Simulation summary

We ran MS1 on Zr2Tl (I4/mmm) and found that its density of states within about 0.2 eV of the Fermi level is 0.701 states/eV per atom and its mean Fermi velocity is 3.675 10⁵ m/s.

When As4Ca4CdZn (Cm) is calculated with rev-vdW-DF2, the mean electron effective mass is 0.12 m_e.

When AlIn3N4 (P-43m) is calculated with hybrid DFT (HSE06), the computed band gap is 1.54 eV.

We ran PBEsol+D3(BJ) on Ca2Ag3Ga (Cm) and found that its computed band gap is 0.00 eV.

We ran Stillinger-Weber (force field) on CdS2Te2Zn3 (R3m) and found that its elastic constant C44 is 24.53 GPa, its Poisson's ratio (Hill average) is 0.340, its longitudinal speed of sound in a polycrystal is 4.939 km/s, its transverse speed of sound in a polycrystal is 2.434 km/s and its elastic Debye temperature is 278.3 K.

When AgCd2GaS2Se2 (Fmm2) is calculated with DFT-LDA, the shear modulus (Hill average) is 19.12 GPa, the Young's modulus (Hill average) is 52.24 GPa, the highest zone-centre vibration of the computed cell is 328.9 cm⁻¹, the Poisson's ratio (Hill average) is 0.366, the longitudinal speed of sound in a polycrystal is 4.088 km/s and the transverse speed of sound in a polycrystal is 1.879 km/s.

We ran DFT (r2SCAN) on elemental silicon (C2/m) and found that its computed band gap is 0.42 eV. Experimentally, Si (Fd-3m) has a band gap of 1.11 eV (298 K).

We ran DFT (PBEsol) on BaLuAgSe3 (Cmcm) and found that its mean electron effective mass is 0.61 m_e.

We ran r2SCAN+D4 on O3SrZn2 (Immm) (remark: without LO-TO splitting) and found that its highest zone-center phonon frequency is 593 cm-1.

We ran SOGGA on AsCdGeP (I212121) and found that its volume is 23.3 Å³/atom.

When LiZnPO4 (I-4) is calculated with DFT (r2SCAN), the lowest optical phonon at the zone centre (negative if imaginary) is 172.7 cm⁻¹, the mean electronic relative permittivity is 2.594, the long-wavelength refractive index (mean over directions) is 1.611 and the birefringence (extraordinary less ordinary index) is 0.017.

We ran PET-MAD-S 1.6 (machine-learned potential) on Rh2SnTi (Fmmm) and found that its volume is 15.6 Å³/atom.

When CuScY (I4mm) is calculated with DFT (r2SCAN), the resistivity from phonons at 300 K (in the basal plane) is 97.02 μΩ cm, the electron-phonon coupling constant λ is 0.664 and the electrons' mean free path at 300 K is 1.819 nm.

When TaPt5 (C2/m) is calculated with hybrid DFT (HSE06), the volume is 15.4 Å³/atom.

We ran DFT (PBEsol) on PtRu3 (Pm-3m) and found that its density of states within about 0.2 eV of the Fermi level is 0.992 states/eV per atom, its mean Fermi velocity is 6.145 10⁵ m/s, its Drude plasma energy (mean over directions) is 8.916 eV and its resistivity times mean free path, ρλ (mean over directions) is 4.068 10⁻¹⁶ Ω m².

We ran hybrid DFT (HSE06) on RbHgInF6 (P312) (remark: without LO-TO splitting) and found that its highest zone-center phonon frequency is 472 cm-1.

We ran AM05 on Ru3V2Zn (P4/mmm) (remark: doubtful: it includes the strain energy of another functional's geometry) and found that its formation energy is -0.26 eV/atom.

We ran MACE-MPA-0 (machine-learned potential) on AuHfNi4 (F-43m) and found that its volume is 13.3 Å³/atom.

When B2CoMo2 (Immm) (+0.5% biaxial strain in the (001) plane) is calculated with DFT (PBEsol) (remark: without LO-TO splitting), the highest zone-center phonon frequency is 631 cm-1.

When Sc2FeRuIn2 (Amm2) is calculated with MACE-MPA-0 (machine-learned potential), the shear modulus (Hill average) is 48.46 GPa, the Young's modulus (Hill average) is 124.6 GPa, the Poisson's ratio (Hill average) is 0.286, the longitudinal speed of sound in a polycrystal is 4.731 km/s, the transverse speed of sound in a polycrystal is 2.590 km/s and the elastic Debye temperature is 326.6 K.

When Ca2InPt (P4/mmm) is calculated with DFT (PBEsol), the density of states within about 0.2 eV of the Fermi level is 0.496 states/eV per atom, the shear modulus (Hill average) is 22.02 GPa, the Young's modulus (Hill average) is 57.92 GPa, the elastic constant C11 is 81.35 GPa, the elastic constant C12 is 40.74 GPa and the elastic constant C13 is 47.29 GPa.

When MgPt6Sn (P4/mmm) (on the lattice of MgPt6Al) is calculated with DFT (PBEsol), the phonon-limited resistivity at 300 K is 21.2 μΩ cm.

When 2H-tungsten(IV) selenide (+1.5% biaxial strain in the (0001) plane) is calculated with GW (G0W0@HSE06), the computed smallest direct gap is 1.860 eV. In experiments on unstrained WSe2 (P63/mmc), the smallest direct gap is 1.62 eV (300 K, piezoreflectance).

When Hf2PtV (P4/mmm) is calculated with r2SCAN+SOC, the formation energy is -0.54 eV/atom.